the RPA on formation and cohesion (on r2SCAN's orbitals) run on Mg2SnN (P63/mmc, hexagonal) (remark: from white Sn) finished: RPA formation energy = -0.584 eV atom⁻¹
DFT (r2SCAN) run on In2SiTe (I-42d) finished: ΔEf = -0.17 eV atom⁻¹
DFT (r2SCAN) run on MnCo3 (Fm-3m, cubic) finished: ΔEf = -0.10 eV atom⁻¹
DFT (r2SCAN) run on (100)-oriented Ru3Al2Si surface (Cmmm, orthorhombic) finished: vacuum work function = 4.76 eV
PET-OMat corrected by r2SCAN+U, by classical dynamics run on CoNb2(P2O7)3 (P21/c, monoclinic) finished: mean linear thermal expansion coefficient from 300 to 1200 K by molecular dynamics with a DFT-corrected potential = 10.9 ppm/K
hybrid DFT (HSE06) run on pseudobrookite cobalt dititanate finished: HSE06 Young's modulus = 194 GPa, shear modulus (HSE06) = 73 GPa, bulk modulus B = 192.7 GPa
hybrid DFT (HSE06) run on TlI-type tin monosulfide finished: calculated lowest direct bandgap = 1.11 eV, calculated electronic band gap Eg with SOC included = 0.55 eV; vs experiment: SnS (Pnma): band gap = 1.06 eV (single crystal, XPS and inverse photoemission); SnS (α, orthorhombic): smallest direct gap = 1.3 eV
hybrid DFT (HSE06) run on AgGaSnSe4 (I-4, tetragonal) finished: calculated bandgap energy = 1.86 eV; vs experiment: AgGaSnSe4 (tetragonal): band gap = 1.7 eV